Calculated properties

When Heusler MnCo2Si in Fm-3m is calculated with DFT-LDA, the net magnetization is 1.25 μB per atom. When it is measured, the saturation moment per atom is 1.24 μB (L2_1).
When tetragonal NiPt$_2$Co$_2$Fe$_5$ in P4/mmm, tetragonal (uniaxially strained by +2% along [110], zero transverse strain) is calculated with GGA-PBEsol, the net magnetization is 1.84 μB per atom.
When tetragonal SnFeBa$_2$O$_6$ in P4/mmm, tetragonal is calculated with DFT-LDA, the net magnetization is 0.37 μB per atom.
We ran r²SCAN on monoclinic Mo$_2$VNaO$_8$ in C2/c, monoclinic and found that its net magnetization is 0.00 μB per atom.
We ran LDA+U on Bi2CoAlO6 in Pmm2 (-2.4% biaxial strain in the (001) plane) (remark: not the ground state) and found that its net magnetization is 0.40 μB per atom.
We ran DFT-LDA on trigonal Mn$_2$NCl in P3m1, trigonal and found that its net magnetization is 0.87 μB per atom.
We ran DFT-LDA on hexagonal MnTe in P6$_3$/mmc, hexagonal (pressure: 2 GPa) and found that its net magnetization is 0.00 μB per atom.
We ran r²SCAN on Rb2Ni4Zn2O7 in P42/mnm and found that its net magnetization is 0.00 μB per atom.
When orthorhombic NbVO$_4$ in Cmmm, orthorhombic (pressure: 16 GPa) is calculated with r²SCAN, the net magnetization is 0.31 μB per atom.
We ran GGA-PBE on hexagonal Mg$_4$MnNi in P6$_2$22 and found that its net magnetization is 0.62 μB per atom.
We ran AM05 on cubic perovskite RuSrO$_3$ (remark: not the ground state; doubtful) and found that its net magnetization is 0.35 μB per atom. Experimentally, RuSrO3 (orthorhombic) has a saturation moment per atom of 0.28 μB (low temperature).
When rhombohedral Co$_3$Fe$_3$Si$_2$ in R3m, rhombohedral (-4.5% (0001) biaxial strain) is calculated with GGA-PBEsol, the net magnetization is 1.27 μB per atom. When unstrained Fe1.5Co1.5Si (alloy, Fm-3m) is measured, the saturation moment per atom is 1.405 μB (1.8 K, SQUID magnetometry).
We ran GGA-PBE on cubic Cr$_2$SrBaO$_6$ in Fm$\bar{3}$m, cubic (+3% biaxial strain in (001), no Poisson relaxation) and found that its net magnetization is 0.00 μB per atom.
When trigonal Mn$_2$LiF$_6$ in P321, trigonal is calculated with r²SCAN, the net magnetization is 1.00 μB per atom.
We ran rVV10 on CdI2-type VCl$_2$ in P$\bar{3}$m1, trigonal (remark: not the ground state) and found that its net magnetization is 1.00 μB per atom.
We ran r²SCAN on hexagonal VTl$_2$CS in P$\bar{6}$m2, hexagonal and found that its net magnetization is 0.21 μB per atom.